formula & space group & case & functional & remark & result & expt. \\
\hline
HoOCl & P4/nmm & electrons & HSE06 & - & thermopower S with 1e+18 carriers/cm³ at 300 K -466 μV/K; thermopower S with 1e+19 carriers/cm³ at 300 K -278 μV/K; thermopower S with 1e+20 carriers/cm³ at 300 K -126 μV/K; thermopower S with 1e+21 carriers/cm³ at 300 K -44 μV/K & - \\
wolframite indium tantalate & P2/c, monoclinic & for T = 600 K & r²SCAN & - & phonon thermal conductivity (κph) 6.1 W/m-K; κ_lat without phonon-isotope scattering 6.1 W/m-K; phonon thermal conductivity for a grain size of 100 nm 4.5 W/m-K; lattice contribution to the thermal diffusivity 1.9 mm²/s; volumetric specific heat at constant volume 3.16 MJ/(m³ K); heat-capacity-weighted phonon–phonon linewidth in per cent of frequency 3.3 & - \\
alpha-HC(NH2)2SnI3 & Amm2 & - & HSE06 & - & high-frequency dielectric constant ε∞ 5.98; refr. index 2.44; optical birefringence 0.102; below-gap reflectance 0.176; electronic part of the polarisability (αel) 38.3 Å³ per formula unit & HC(NH2)2SnI3 (Amm2): electronic permittivity = 8 (film, doped, Drude-Lorentz fit of mid-infrared reflectance near 1710 cm-1) \\
titanium(IV) oxysulfate & Pnma, orthorhombic & holes & HSE06+SOC & - & max. power factor/τ (T = 300 K) 18 ×10¹⁰ W/(m K² s); max. power factor/τ (T = 600 K) 28 ×10¹⁰ W/(m K² s); max. power factor/τ (T = 900 K) 33 ×10¹⁰ W/(m K² s) & - \\
RhNbGe & Pnma, orthorhombic & - & r²SCAN+SOC & The undoped crystal's own electrons and holes change the coefficient by 10 μV/K or more up to 10²¹ per cm³ at 300 K, up to 10²¹ at 600 K and up to 10²¹ at 900 K, and the second set's often at heavier doping and lower temperature too. Those values hang on the overlap, and on giving electrons and holes the same relaxation time. HSE06 gives these bands no gap & intrinsic Seebeck coefficient at 300 K with DOS scattering -7 μV/K; intrinsic Seebeck coefficient at 600 K with DOS scattering -16 μV/K; intrinsic Seebeck coefficient at 900 K with DOS scattering -13 μV/K & - \\
TaMnLaSrO6 & Pc, monoclinic & for T = 300 K & r²SCAN+U & - & phonon thermal conductivity (κph) 3.0 W/m-K; κ_lat without phonon-isotope scattering 3.0 W/m-K; phonon thermal conductivity for a grain size of 100 nm 2.1 W/m-K; lattice contribution to the thermal diffusivity 1.2 mm²/s; volumetric specific heat at constant volume 2.56 MJ/(m³ K); heat-capacity-weighted phonon–phonon linewidth in per cent of frequency 3.2 & - \\
GeP2Se6 & R3, rhombohedral & free carriers (electrons) & HSE06+SOC & - & max. power factor/τ (T = 300 K) 9.2 ×10¹⁰ W/(m K² s); max. power factor/τ (T = 600 K) 20 ×10¹⁰ W/(m K² s); max. power factor/τ (T = 900 K) 25 ×10¹⁰ W/(m K² s) & - \\
BiYOS2 & P4/nmm, tetragonal & - & r²SCAN+rVV10 & - & vibrational contribution to the free energy at 50 K 39 meV/atom; vibrational contribution to the free energy at 100 K 35 meV/atom; vibrational contribution to the free energy at 200 K 18 meV/atom; vibrational contribution to the free energy at 298 K -10 meV/atom; vibrational contribution to the free energy at 600 K -135 meV/atom; vibrational contribution to the free energy at 1000 K -360 meV/atom & - \\
double perovskite barium nickel tungstate & - & for T = 600 K & r²SCAN+U & - & phonon thermal conductivity (κph) 3.1 W/m-K; κ_lat without phonon-isotope scattering 3.1 W/m-K; phonon thermal conductivity for a grain size of 100 nm 2.6 W/m-K; lattice contribution to the thermal diffusivity 1.1 mm²/s; volumetric specific heat at constant volume 2.94 MJ/(m³ K); heat-capacity-weighted phonon–phonon linewidth in per cent of frequency 3.2 & - \\
potassium metaantimonate & Fd-3m, cubic & - & r²SCAN & - & frequency of the highest phonon mode 794 cm⁻¹; mean phonon frequency 347 cm⁻¹; Debye temperature from the mean lattice vibrational frequency 666 K; widest phononic band gap 42 cm⁻¹; zero-point vibrational energy 64.6 meV/atom; cV(298 K) 0.462 J/(g K) & - \\
phosphorus & P-3m1, trigonal & for T = 300 K & r²SCAN+rVV10 & - & 3rd-order/2nd-order force ratio in percent for thermal displacements with classical statistics 14; % of heat-carrying phonon scattering from 4ph processes 13; wave-like tunneling share of κL in percent 0.00 & - \\
CuAuSe2S2 & P21/m & - & r²SCAN & - & first moment of the normalized copper partial phonon density of states 120 cm⁻¹; first moment of the normalized gold partial phonon density of states 109 cm⁻¹; first moment of the normalized selenium partial phonon density of states 157 cm⁻¹; first moment of the normalized sulfur partial phonon density of states 258 cm⁻¹ & - \\